Simulation summary

| Crystal | Space group | Case | Method | Remark | Result | experiment |
|---|---|---|---|---|---|---|
| Rh2AgCu3 | Pm | - | MACE-MPA-0 (machine-learned potential) | - | softest optical mode frequency at q = 0 (negative if unstable) 70.42 cm^-1 | - |
| HSnPO3 | - | two-dimensional structure, +1.5% in-plane uniaxial strain perpendicular to the shortest lattice vector | DFT (r2SCAN) | - | lattice parameter a 4.606 Å; lattice parameter b 6.335 Å; height difference Δz between the highest and lowest atoms 4.697 Å; shortest bond length from Sn to its first coordination sphere 2.113 Å; longest Sn–X distance (X = first-shell neighbor) 2.166 Å; lateral strain ε_lat (in-plane) -0.103 % | - |
| BiNiO3 | R3c | -0.8% biaxial strain in the (0001) plane | revPBE | - | mean atomic volume 12 Å^3/atom | - |
| Sn4Si4C5Ge3 | Pm | -1.5% biaxial strain in the (100) plane | r²SCAN+rVV10 | - | average DOS within approximately ±0.4 eV of the Fermi level 0.127 states/eV per atom | - |
| Co | Fm-3m | - | LAK | - | single-crystal elastic constant C12 155.0 GPa; single-crystal elastic constant C44 157.9 GPa; largest atomic spin magnetic moment 1.994 Bohr magnetons; ν (Hill average) 0.281; polycrystalline P-wave velocity 6.053 km s⁻¹; vt (polycrystal) 3.343 km s⁻¹ | C12 160 GPa (298 K), C44 92 GPa (298 K), Poisson's ratio 0.337 (β (fcc), 298 K); Co (P63/mmc): longitudinal speed of sound 5.732 km/s; Co (cubic close-packed (fcc), nanocrystalline, Fm-3m): ordered moment 1.8 μB (film, 21.6 nm, for Co, 300 K, SQUID magnetometry); Co (fcc + hcp): transverse speed of sound 2.98 km/s (polycrystal, cast, mixed 33% fcc and 67% hcp) |
| Ge2Si5C5 | P3m1 | - | DFT (PBE) | doubtful: it includes the strain energy of another functional's geometry | heat of formation 0.8 eV/atom | - |
| MnFe | Pm-3m | - | MEAM (force field) | - | GH 73.11 GPa; VRH-averaged elastic modulus E 189.5 GPa; single-crystal elastic constant C11 210.1 GPa; single-crystal elastic constant C12 127.4 GPa; single-crystal elastic constant C44 107.0 GPa; ν (Hill average) 0.296 | - |
| MnPS3 | - | sheet, +1.5% biaxial strain in its plane | DFT (r2SCAN) | - | magnetization M 1.0 μB/atom | - |
| CaMnIrP2 | I-4m2 | - | SevenNet-0 (machine-learned potential) | - | mean atomic volume 15 Å^3/atom | - |
| Zr2TiSSe5 | Cm | - | DFT-LDA | - | mean atomic volume 22 Å^3/atom | - |
| Al2GaAs3 | I-4m2 | +3% biaxial strain in the (110) plane | DFT-LDA | - | conduction-band effective mass 0.07 m_0 | - |
| Sc2BAl3N6 | Cm | - | DFT (PBEsol) | - | crystallographic density Dx 3.272 g/cm3; average nearest-neighbor distance ⟨dNN⟩ 1.773 Å; lattice parameter a 5.383 Å; lattice parameter b 9.286 Å; c-axis length 5.633 Å; lattice parameter β (conventional cell) 106.7 deg | - |
| ZrWN2 | P4/mmm | - | MACE-MPA-0 (machine-learned potential) | - | mean atomic volume 11 Å^3/atom | - |
| Li2F | P-3m1 | - | DFT (r2SCAN) | - | compression modulus 34 GPa | - |
| PdFe3 | C2/m | - | DFT (r2SCAN) | not the ground state | magnetization M 0.0 μB/atom | - |
| TiSiO4 | Cmmm | +0.75% isotropic strain within the (001) plane | PET-MAD-S 1.6+D3(BJ) (machine-learned potential) | - | strain energy 1.450 meV per atom; mean in-plane stress (negative in compression) 3.364 GPa | - |
| cotunnite-type CaH2 | Pnma | - | rSCAN | - | calculated band gap 3.5 eV | - |
| SrCaRu2O6 | I-42m | +1% isotropic strain within the (001) plane | SevenNet-l3i5 (machine-learned potential) | - | strain energy 1.543 meV per atom; mean in-plane stress (negative in compression) 2.051 GPa | - |
| cubic CsPbBr3 | - | -1.6% strain applied along the [111] axis | DFT (r2SCAN) | doubtful: the result may have an error that comes from the set-up or the analysis | conduction-band effective mass 0.23 m_0 | - |
| Pd | Fm-3m | - | DFT-LDA | - | average DOS within approximately ±0.2 eV of the Fermi level 2.066 states/eV per atom; avg. Fermi velocity vF 3.055 10⁵ m/s; GH 54.41 GPa; VRH-averaged elastic modulus E 151.1 GPa; single-crystal elastic constant C11 268.7 GPa; single-crystal elastic constant C12 205.9 GPa | shear modulus 48 GPa (fcc, 293 K), Young's modulus 124 GPa (fcc), C11 227.1 GPa (single crystal, 300 K), C12 173 GPa (single crystal, 298 K) |
| GaI3 | - | two-dimensional structure | DFT (r2SCAN) | without LO-TO splitting | ω_max(Γ) 205 cm^-1 | - |
| TaSi2 | I4/mmm | with the lattice vectors of ZrSi2 | DFT (r2SCAN) | without LO-TO splitting | ω_max(Γ) 224 cm^-1 | - |
| As4MnOs2O14 | P-1 | - | PBE+U | - | magnetization M 0.1 μB/atom | - |
| ThCo2Ge2 | P4/nmm | - | DFT (r2SCAN) | - | mean atomic volume 16 Å^3/atom | - |
| AlGaO3 | R3c | - | MACE-MPA-0 (machine-learned potential) | - | mean atomic volume 9 Å^3/atom | - |
| ordered W0.8Mo0.2N | Cm | pressure: 12 GPa | DFT (r2SCAN) | - | mean atomic volume 10 Å^3/atom | - |
| Fe2CoNi | P4/mmm | -1% isotropic strain within the (100) plane | TPSS | - | magnetization M 1.9 μB/atom | - |
| W2TeO9 | Cmmm | [100], [001] shear strain component = +1.5% | DFT-LDA | - | hole effective mass (harmonic mean over directions) 1.681 m_0 | - |
| TiMo3Fe8 | P3m1 | -1.5% strain applied along the [0001] axis | WC | - | average DOS within approximately ±0.4 eV of the Fermi level 1.359 states/eV per atom | - |
| W3MoS6Te2 | Pm | +1.5% isotropic strain within the (001) plane | r²SCAN+D3(BJ) | doubtful | conduction-band effective mass 0.63 m_0 | - |
| NaFeAs | P4/nmm | - | WC | doubtful | mean atomic volume 17 Å^3/atom | - |
| FePb2TaO6 | Fm-3m | -2% isotropic strain within the (111) plane | DFT (PBEsol) | doubtful | magnetization M 0.5 μB/atom | - |